1. RbSiH$_{2}$ in No. 5, +1% biaxial strain in the (100) plane: r²SCAN calculated band gap 2.47 eV
2. ordered LiCl$_{0.5}$I$_{0.5}$ in No. 122, +3% biaxial strain in the (001) plane, other dimensions held: GW (G₀W₀@r2SCAN) calculated smallest direct gap 6.846 eV
3. L10 PdMn, -0.75% uniaxial strain along [110]: HSE06 net magnetic moment 0.00 μB per atom
4. Al$_{2}$B$_{3}$N$_{4}$P in No. 44: PBEsol (remark: doubtful) hole mass (harmonic mean over directions) 0.385 m_e
5. Ni2SiO4 in Fd-3m, +1.5% biaxial strain in the (111) plane: PBEsol largest spin moment on one atom 1.580 μB, energy relative to the unstrained cell 4.252 meV/atom, mean in-plane stress, positive in tension 4.887 GPa [experiment: Ni2SiO4 (Pnma): ordered moment 2.08 μB (for Ni, the larger of two sites' moments, at 2 K, by neutron diffraction, on a powder)]
6. SeO$_{2}$ in No. 41: r2SCAN+D3(BJ) formation energy -0.57 eV per atom [experiment: SeO2 (tetragonal, P42/mbc): formation enthalpy -225.4 kJ/mol (298.15 K)]
7. Lu$_{2}$O$_{3}$ in No. 62: r²SCAN static dielectric constant 24.6 [experiment: Lu2O3 (Ia-3): static permittivity 12.5 (polycrystal, 298 K)]
8. Mo2Ru4AgAl in R-3m, -1.2% uniaxial strain along [0001]: PBEsol density of states within about 0.2 eV of the Fermi level 0.355 states/eV per atom, energy relative to the unstrained cell 2.040 meV/atom, uniaxial stress, positive in tension -3.831 GPa